{"formula": "O8 P2 Sr1 Ta1", "sg": "C2/m", "case": "-1% biaxial strain in the (001) plane", "xc": "PBEsol", "lowest optical phonon at the zone centre (negative if imaginary) [cm⁻¹]": 19.00}
{"formula": "C2 Ge1 P1 Ta4", "sg": "P-6m2", "xc": "PET-OMAD-S (machine-learned potential)", "elastic constant C44 [GPa]": 179.0, "Poisson's ratio (Hill average)": 0.270, "longitudinal speed of sound in a polycrystal [km/s]": 5.359, "transverse speed of sound in a polycrystal [km/s]": 3.010, "elastic Debye temperature [K]": 417.7}
{"formula": "c-BN", "xc": "SCAN", "volume [Å³ per atom]": 5.9, "experiment": "volume = 5.91 Å³/atom (diffraction)"}
{"formula": "Cd1 S3 Si1", "sg": "R-3", "xc": "r²SCAN+D3(BJ)-ATM", "electron effective mass [electron masses]": 0.56}
{"formula": "rock-salt SrO", "sg": "Fm-3m", "case": "-1.2% biaxial strain in the (110) plane", "xc": "HSE06+BSE", "refractive index at 589 nm with excitons": 2.080, "experiment": "unstrained SrO (rock-salt, Fm-3m): refractive index = 1.87 (at 589 nm)"}
{"formula": "La3C2", "sg": "P-3m1", "xc": "r2SCAN", "resistivity times mean free path, ρλ (along c) [10⁻¹⁶ Ω m²]": 82.94}
{"formula": "La1 O3 Sc1", "sg": "P2₁/m", "xc": "r²SCAN+rVV10", "formation energy [eV per atom]": -3.78}
{"formula": "Zr3BN", "sg": "R-3", "xc": "r2SCAN", "calculated band gap [eV]": 0.00}